Task: estimate the GGA-PBE result for a free-standing 2D crystal of vanadium diselenide (remark: doubtful).
Answer: D(E) averaged from about 0.2 eV below to about 0.2 eV above E$_{F}$ 0.483 states/eV per atom and largest on-site spin moment 0.735 μB

Q: What does PET-MAD-S 1.6 (machine-learned potential) give for ZrHfSiO6 [P2] (at 1 GPa)?
A: The cell volume per atom is 20.4 A^3/atom.

Task: estimate the GGA-PBE result for calcite-type indium borate.
Answer: cell volume per atom 10.9 A^3/atom
Measurements on InBO3 (R-3c) find a volume of 10.36 Å³/atom (296 K, diffraction).

Q: What does GGA-PBEsol give for 10H-silicon carbide [P3m1, no. 156] (uniaxial strain ∥ [0001]: -2.4%)?
A: The total energy per atom referenced to zero strain is 10.75 meV per atom and the σ$_{uniaxial}$ (tensile > 0) is -13.22 GPa.

Task: estimate the LDA result for GaGeSiO6 [P2] (-0.75% biaxial strain in the (010) plane).
Answer: cell volume per atom 16.0 A^3/atom

Q: What does revPBE give for Nb [Im-3m]?
A: The density of states at the Fermi energy is 1.561 states/eV per atom and the Fermi-surface average of v$_{F}$ is 5.679 10⁵ m/s.

Task: estimate the GGA-PBE result for tetragonal thallium monotelluride [I4/mcm, no. 140] ((100)-plane biaxial strain: +2%) (remark: doubtful).
Answer: D(E) averaged from about 0.4 eV below to about 0.4 eV above E$_{F}$ 0.286 states/eV per atom and total energy per atom referenced to zero strain 3.727 meV per atom

Q: What does TASK give for antifluorite lithium telluride (at 0.5 GPa)?
A: The directional harmonic mean hole mass ⟨1/m$_{h}$*⟩⁻¹ is 0.567 m_e.

Task: estimate the RPBE result for β-cobalt (moments aligned ferromagnetically).
Answer: net magnetic moment μ 1.64 μB/atom
Experiment gives Co (close-packed cubic, Fm-3m) a saturation moment per atom of 1.7 μB.

Q: What does GGA-PBE give for monoclinic GePt$_{3}$Si$_{3}$Ti [Pm, no. 6] (uniaxial strain ∥ [010]: +1%)?
A: The D(E) averaged from about 0.2 eV below to about 0.2 eV above E$_{F}$ is 0.544 states/eV per atom.

Task: estimate the LDA result for LiInPCl [R3m] (at 4 GPa).
Answer: theoretical minimum direct band gap 1.217 eV

Task: estimate the GGA-PBE result for tetragonal PbSSnTe [P4/mmm, no. 123].
Answer: C$_{44}$ 15.61 GPa, VRH Poisson's ratio 0.249, polycrystalline longitudinal sound velocity 3.468 km s⁻¹, transverse acoustic velocity v$_{T}$ in polycrystalline form 2.005 km s⁻¹ and Debye characteristic temperature from elastic data 211.7 K

Q: What does r²SCAN give for orthorhombic tantalum tungsten carbide (TaWC$_{2}$) [Pmm2, no. 25]?
A: The distance from C to its farthest first-shell neighbor is 2.271 Å.

Task: estimate the PET-MAD-S 1.6 (machine-learned potential) result for monoclinic Ge$_{2}$N$_{4}$Si [P2$_{1}$/m, no. 11] (uniaxial strain ∥ [001]: +2%).
Answer: cell volume per atom 11.7 A^3/atom

Task: estimate the LDA result for AgLiS [Cmcm] (+1% biaxial strain in the (010) plane).
Answer: a-axis lattice constant 4.552 Å, lattice parameter b 6.361 Å, unit-cell parameter c 7.179 Å, crystal density 4.694 g/cm³, average nearest-neighbor distance ⟨d$_{NN}$⟩ 2.369 Å and shortest bond length from Li to its first coordination sphere 2.400 Å

Q: What does r²SCAN give for rhombohedral zirconium vanadium nitride (ZrVN$_{2}$) [R-3m, no. 166] (at 6 GPa)?
A: The volumetric strain is -2.047 %.